{"formula": "SrMoAs2", "sg": "I-42d", "case": "no spin", "xc": "r2SCAN+rVV10", "cell volume per atom [Å³ per atom]": 25.4}
{"formula": "AlVO4-type AlPO₄", "sg": "P-1", "xc": "DFT-r2SCAN", "cell volume per atom [Å³ per atom]": 10.2, "experiment": "AlPO4 (P3121): volume 12.89 Å³/atom (diffraction)"}
{"formula": "Mg₂CdBi₂", "sg": "P-3m1", "xc": "r2SCAN+rVV10", "cell volume per atom [Å³ per atom]": 28.4}
{"formula": "K3FeO2", "sg": "P41212", "xc": "DFT-r2SCAN", "cell volume per atom [Å³ per atom]": 22.2, "experiment": "volume 21.39 Å³/atom (diffraction)"}
{"formula": "NiSn2Te3", "sg": "P63/mmc", "xc": "r2SCAN+rVV10", "cell volume per atom [Å³ per atom]": 29.8}
{"formula": "V₃Fe₅Zn₂", "sg": "P4/nmm", "xc": "DFT-r2SCAN", "cell volume per atom [Å³ per atom]": 12.8}
{"formula": "CsScO₂", "sg": "I-42d", "xc": "r2SCAN+rVV10", "cell volume per atom [Å³ per atom]": 20.3}
{"formula": "Mn2Ga3", "sg": "P4/mmm", "xc": "DFT-r2SCAN", "cell volume per atom [Å³ per atom]": 15.1}
{"formula": "FeTa3N6", "sg": "Ia-3", "xc": "DFT-r2SCAN", "cell volume per atom [Å³ per atom]": 11.4}
{"formula": "K3TiMn2Sb3Te", "sg": "Cm", "xc": "r2SCAN+rVV10", "cell volume per atom [Å³ per atom]": 34.5}
{"formula": "YBi₂SbTe₆", "sg": "P4/mmm", "xc": "r2SCAN+rVV10", "cell volume per atom [Å³ per atom]": 36.3}
{"formula": "Ru₆Si", "sg": "P2₁/m", "xc": "DFT-r2SCAN", "cell volume per atom [Å³ per atom]": 13.3}